Simulation summary

Crystal & Space group & System & Functional & Remark & Result & experiment \\
\hline
InGaSeTe & Cm & - & optB88-vdW & doubtful: the gap is so narrow that the bands may be inverted & electron band mass 0.08 m₀ & - \\
trigonal ordered Sn0.5Ge0.25Si0.25 & P3m1 & - & r2SCAN+SOC & - & mean density of states in a window of roughly ±0.4 eV centred on EF 0.107 states/eV per atom & - \\
rutile VO2 & P42/mnm & (001) surface, 4.2 Å film & PET-OMat-S (machine-learned potential) & - & surface energy σ 1.67 J/m^2 & - \\
orthorhombic MgCdZnHgTe4 & Aem2 & - & GGA-PBE & - & mean atomic volume 34.1 Å³/atom & - \\
rhombohedral ordered InP0.6As0.4 & R3m & (11-20) slab, 8.4 Å thick layer & GGA-PBEsol & - & surface energy σ 0.60 J/m^2 & - \\
rhombohedral Li5Sn2 & R-3m & neutral lithium-site vacancy (next to 5 Li and 3 Sn), 28-atom supercell, Sn-rich conditions & r2SCAN+rVV10 & doubtful: it includes the strain energy of another functional's geometry & formation enthalpy 0.37 eV & - \\
LiFe6Ge4 & R-3m & (0001) surface, 19.1 Å film & GGA-PBEsol & - & surface energy σ 1.74 J/m^2 & - \\
monoclinic AsPS3 & P21/c & neutral phosphorus on the sulfur site (site 2 of 3), 40-atom supercell & PBE+D3(BJ) & - & net magnetic moment of the simulation cell (spin only) 1 μB; largest single-site spin moment (m_max) 0.222 μB & - \\
zinc-blende InSb & F-43m & (110) surface, 9.4 Å film & BLYP & - & theoretical minimum vertical band gap 0.627 eV & bulk InSb (sphalerite, F-43m): band gap 0.18 eV (at Γ) \\
monoclinic CdMnTi2O6 & Pc & neutral oxygen-site vacancy (site 3 of 6), 40-atom simulation cell, with respect to the elemental phases & GGA-PBEsol & not the ground state & formation enthalpy 4.96 eV & - \\
rhombohedral sodium tantalate (NaTaO3) & R-3 & - & r²SCAN & - & mean atomic volume 12.8 Å³/atom & NaTaO3 (Pnma): volume 12.54 Å³/atom (diffraction) \\
cubic Fe7Co & Im-3m & neutral iron-site vacancy (next to 2 Co and 6 Fe), 32-atom supercell & GGA-PBE & - & mean outward NN displacement Δr around the defect -0.075 Å; max. displacement of host atoms 0.086 Å & - \\
orthorhombic FePdNi & Imm2 & (010) slab, 5.3 Å thick layer & EAM (force field) & - & surface energy σ 1.70 J/m^2 & - \\
hexagonal Mo3InSe3 & P63/m & antimony on the molybdenum site, substituted fraction x = 1/12 & mBJ & - & theoretical max. energy gap near EF 0.480 eV; theoretical HOMO-LUMO gap 0.000 eV & undoped Mo3InSe3 (P63/m): band gap 0 eV (a metal, no gap) \\
cubic Ca6SiCO2 & Fm-3m & - & GGA-PBEsol & - & maximum zone-centre phonon frequency ω_max of the modelled cell 441.1 cm^-1 & - \\
chalcopyrite zinc germanium arsenide & - & - & r²SCAN & - & unit cell dimension a 5.674 Å; cell length c 11.21 Å; crystal density 5.299 g cm⁻³; average distance from each atom to its closest neighbor 2.445 Å; average nearest-neighbor distance around As (CN = 4) 2.447 Å & a = 5.67 Å (chalcopyrite, X-ray diffraction), density 5.32 g/cm³ (chalcopyrite) \\